Simulation summary

* TiTaNbCo₉ in P4mm: PET-OMAD-S (machine-learned potential) V/N 11.3 Å³ per atom
* Fe₂CoNi in Pmmm: EAM (force field) V/N 11.4 Å³ per atom
* HfGe in Fm3̄m: TPSS V/N 19.4 Å³ per atom
* ordered W₀.₅Mo₀.₅N in Pmm2, biaxially strained by +1% in the (001) plane: DFT-PBE V/N 10.4 Å³ per atom
* TlAlPAs in Pmm2: DFT-PBEsol V/N 24.7 Å³ per atom
* Ba2BiTaO6 in P4/mmm, at 5 GPa: PET-OMat-S (machine-learned potential) V/N 15.7 Å³ per atom
* AsSb₃STe₂Se₃ in Cm: PBE+D3(BJ) V/N 27.1 Å³ per atom
* In5AlN6 in P31m: DFT-PBE V/N 15.0 Å³ per atom
* MgAg₂ in Immm, uniaxial [001] strain of -0.75%: DFT (LDA) V/N 16.6 Å³ per atom
* hcp hafnium metal in P6₃/mmc, uniaxial [112̄0] strain of -1%: DFT-PBE V/N 22.3 Å³ per atom [measured: unstrained Hf (P63/mmc): volume 22.38 Å³/atom (diffraction)]
* Zr₂WTaSi₄ in Pm: SevenNet-0 (machine-learned potential) V/N 16.2 Å³ per atom
* ordered Sn₀.₂₅Ge₀.₇₅ in P3m1, biaxially strained by +1% in the (112̄0) plane: DFT (r2SCAN) V/N 26.2 Å³ per atom